DFT results

Compound	Space group	Case	Method	Remark	Result	lab value
AuCu2	P-3m1, #164	-3% uniaxial deformation along [0001], cell otherwise fixed	PW91+SOC	-	density of states within about 0.2 eV of the Fermi energy 0.281 states/eV per atom; average Fermi velocity 10.53 10⁵ m/s	-
TaTe8W	P422, #89	-	PBE	-	density of states within about 0.2 eV of the Fermi energy 0.374 states/eV per atom	-
L12 FeNi3	-	-	r²SCAN+rVV10	-	net magnetization 1.31 μB/atom	saturation moment per atom 1.183 μB (magnetic induction)
C2GeSi	P-4m2, #115	-	PBEsol	without LO-TO splitting	highest optical phonon frequency at Γ 778 cm⁻¹	-
lanthanum scandate	I4/mcm, #140	-	SevenNet-0 (machine-learned potential)	-	formation energy per atom -3.52 eV/atom	-
S4TaZr	P2/m, #10	-	optB86b-vdW	doubtful: it includes the strain energy of another functional's geometry	formation energy per atom -1.44 eV/atom	-
W2SSe3	-	sheet, -0.5% biaxial strain in its plane	SCAN	-	WF 5.24 eV	-
Mo3WS8	Imm2	+0.5% biaxial strain in the (010) plane	GFN1-xTB (tight binding)	doubtful: it relaxed to a cell whose proportions differ from the given one's by over 8%	mh* (harmonic average over directions) 0.916 mₑ; E(ε) − E(0) 0.549 meV per atom; average of the two in-plane principal stresses (tension taken as positive) 0.983 GPa	-
vanadium diselenide	-	sheet, +0.5% equibiaxial in-plane strain	PBE	not the ground state	E(ε) − E(0) 0.301 meV per atom; mean in-plane 2D stress (positive = tensile) 0.376 N/m	-
2H-silicon carbide	P63mc, #186	(0001)-plane biaxial strain: +2%, cell clamped out of plane	HSE06@PBE	-	theoretical energy band gap 3.35 eV	unstrained SiC (2H, P63mc): band gap 3.3 eV (indirect)
tantalum pentoxide	Pbam, #55	-	r2SCAN	-	cell volume per atom 17.3 Å3/atom	Ta2O5 (Pmmm): volume 12.73 Å³/atom (diffraction)
IGZO	R3m, #160	-4.5% uniaxial deformation along [0001], cell otherwise fixed	PBEsol	-	longitudinal stress in uniaxial tension (+) or compression (−) -12.82 GPa	-